Within DFT-PBEsol, bismuth orthoniobate (BiNbO$_4$) (P-4m2) is found to have a calculated E$_g$^dir of 0.986 eV. Experiment gives BiNbO4 (P-1) an optical gap of 3.36 eV (at an unstated temperature, by diffuse reflectance, on a polycrystal).

BaPbTiSnO$_6$ (F-43m) was studied in DFT-PBE, where its calculated E$_g$^dir equals 2.736 eV.